Computed values

With DFT-PBEsol, we obtain for Sc2Rh4Ni2BC (P4/mmm) (2/2 superlattice) a theoretical band-gap energy of 0.00 eV. Calculations on Ir3Si2 (P-3m1) with hybrid DFT (HSE06) yield a theoretical band-gap energy of 0.00 eV. Calculations on Au4TiCu (Amm2) (1/1 superlattice) with DFT (r2SCAN) yield a N(E) within ~0.4 eV of EF of 0.575 states/eV per atom, a spin polarization ratio near the Fermi energy of 24.04 % and a max. atomic spin moment ms of 0.683 μB. Calculations on Mo2CoNi (I4/mmm) with SCAN+rVV10 (remark: doubtful: it includes the strain energy of another functional's geometry) yield a ΔHf of 0.04 eV/atom. Calculations on ordered In2Se0.5S0.5 (R-3m) (2/2 superlattice) with hybrid DFT (HSE06) yield a N(E) within ~0.4 eV of EF of 0.288 states/eV per atom. Calculations on Cu3Au-type TiIr3 with vdW-DF-C09 yield a N(E) within ~0.4 eV of EF of 0.732 states/eV per atom. Calculations on Ta5VPd2 (P-4m2) with DFT-PBEsol yield a magnetization M of 0.03 μB per atom. With DFT-PBEsol, we obtain for Cr4CoRh (Pmma) (2/2 superlattice) a N(E) within ~0.4 eV of EF of 0.990 states/eV per atom, a spin polarization ratio near the Fermi energy of 0.25 % and a max. atomic spin moment ms of 0.292 μB. With DFT (r2SCAN), we obtain for Na2Sr2ZnHgBi2 (P-4m2) (3 + 3 superlattice) a volume per atom of 30.1 Å³/atom. With MACE-MPA-0 (machine-learned potential), we obtain for Mo2B3 (Cmcm) a compression modulus of 332 GPa. Calculations on AuAg (R-3m) with DFT-PBEsol yield a N(E) within ~0.4 eV of EF of 0.273 states/eV per atom. With WC, we obtain for Mn2CoIrPt4 (P4/mmm) (1/1 superlattice) a theoretical band-gap energy of 0.00 eV. With DFT-PBEsol, we obtain for Mg2SnSiN4 (Pm) (2 + 2 superlattice) a theoretical band-gap energy of 0.99 eV. With HSEsol, we obtain for MnCoGe (P6_3/mmc) a N(E) within ~0.4 eV of EF of 0.241 states/eV per atom, a spin polarization ratio near the Fermi energy of -2.51 % and a max. atomic spin moment ms of 3.754 μB. In experiments on it, the ordered moment is 2.4 μB (hexagonal Ni2In-type, for Mn, NMR). With LDA (VWN), we obtain for 1T-manganese diselenide a N(E) within ~0.4 eV of EF of 0.641 states/eV per atom, a spin polarization ratio near the Fermi energy of -26.91 % and a max. atomic spin moment ms of 2.865 μB. Experimentally, MnSe2 (cubic, Pa-3) has an ordered moment of 5 μB (for Mn, 4.2 K). With DFT (LDA), we obtain for Sn2Sb2O4ICl (Amm2) (remark: doubtful: it includes the strain energy of another functional's geometry) a ΔHf of -1.25 eV/atom.